Calculations on a 2D slab of ZnYPS with DFT (PBEsol) yield an electron affinity of 5.1 eV.
With r²SCAN+SOC, we obtain for Sc substituting for Y in Mg3Y2Cu (R-3m) (1 in 8) a substitution energy of 0.3 eV.
With DFT (r2SCAN), we obtain for a neutral vacancy on the Sb sublattice (V_{Sb}) in Rh8ZrSb2 (Immm) (periodic cell with 33 atoms) a mean outward shift of the defect site's first shell of neighbours of -0.125 Å and a largest shift of a host atom of 0.275 Å.
Calculations on Sn2Mg2GeO8 (C2/m) with HISS yield a calculated band gap of 5.2 eV.
With optB88-vdW, we obtain for a Ta-for-Ti substitution (Ta_{Ti}) in PdTiMg (P4/nmm) (sublattice concentration 1/8) a density of states within about 0.4 eV of the Fermi level of 0.572 states/eV per atom.
Calculations on Hg2Zn2Cd2S3Se3 (Cm) with DFT (r2SCAN) yield a formation energy of -0.6 eV per atom.
Calculations on the (100) AuBa2 surface (I4/mcm) (thickness t = 3.9 Å) with DFT (r2SCAN) yield a mean distance to the nearest neighbour of 3.117 Å, a distance between the film's outermost nuclei of 2.636 Å and a shortest distance between two atoms of 3.117 Å.
With HSE03, we obtain for Sn substituting for Ge in B20 RuGe (P213) (12.5% Sn) a calculated widest gap near the Fermi level of 0.408 eV and a calculated gap between filled and empty levels of 0.408 eV. Experimentally, undoped RuGe (B20 cubic, P213) has a band gap of 0.15 eV (ceramic, electrical resistivity).
Calculations on Hg substituting for Cu (site 1 of 2) in Cu3SbS4 (Pmn21) (1 in 12) with r²SCAN+rVV10 yield a density of states within about 0.4 eV of the Fermi level of 0.331 states/eV per atom.
With DFT (r2SCAN), we obtain for the (010) Sc3NO3 surface (P2_1/m) (thickness t = 7.8 Å) a surface energy of 2.1 J/m².
With DFT (PBEsol), we obtain for MgCd3ZnTe5 (R3m) a bulk modulus of 42 GPa.
With DFT (LDA), we obtain for a neutral In antisite on the Se site (In_{Se}) (3-fold site) in InYSe2 (R3m) (supercell size: 28 atoms, reference: pure elements) (remark: doubtful: it includes the strain energy of another functional's geometry) a formation energy of 3.3 eV.
With DFT (PBEsol), we obtain for MoWSi2C4 (P3m1) a bulk modulus of 236 GPa.
Calculations on the (110) GaInLa2 surface (Fm-3m) (thickness t = 16.2 Å) with HSE12 (remark: doubtful: it includes the strain energy of another functional's geometry) yield a surface energy of 0.9 J/m².
Calculations on the (110) Al2Cu4Zr3 surface (C2/m) (thickness t = 7.6 Å) with MGGAC yield a work function of 4.4 eV.
With r²SCAN+D3(BJ), we obtain for Ge3SSe5 (P31m) a bulk modulus of 39 GPa.
With DFT (PBEsol), we obtain for Ag3SF2 (Immm) (remark: without LO-TO splitting) a highest zone-center phonon frequency of 293 cm⁻¹.
Calculations on Cu9Ag (Pmmm) with TM yield a density of states within about 0.4 eV of the Fermi level of 0.297 states/eV per atom.
Calculations on a Mg-for-In substitution (Mg_{In}) in Ga2InAs3 (C222_1) (sublattice concentration 1/4) with PET-OMAD-S+D3(BJ) (machine-learned potential) yield a substitution energy of -0.1 eV.
With DFT (PBEsol), we obtain for a neutral Ni antisite on the In site (Ni_{In}) in InAuNi4 (F-43m) (periodic cell with 24 atoms) (remark: not the ground state; doubtful) a density of states within about 0.4 eV of the Fermi level of 1.237 states/eV per atom.
With DFT (r2SCAN), we obtain for a Zr-for-Ti substitution (Zr_{Ti}) in Al2Ni4TiSc (P4/mmm) (sublattice concentration 1/4) a substitution energy of 0.2 eV.
Calculations on the (010) InMgLiO3 surface (Imm2) (thickness t = 6.4 Å) with DFT (r2SCAN) yield an electron affinity of 2.8 eV.
Calculations on ZnCd4Se3S2 (C2) with Stillinger-Weber (force field) yield a transverse speed of sound in a polycrystal of 2.559 km/s and an elastic Debye temperature of 287.8 K.
Calculations on Cd substituting for Al (site 4 of 5) in Ca2AgAl7 (C222) (1 in 21) with PET-OMat-S (machine-learned potential) yield a substitution energy of 0.1 eV.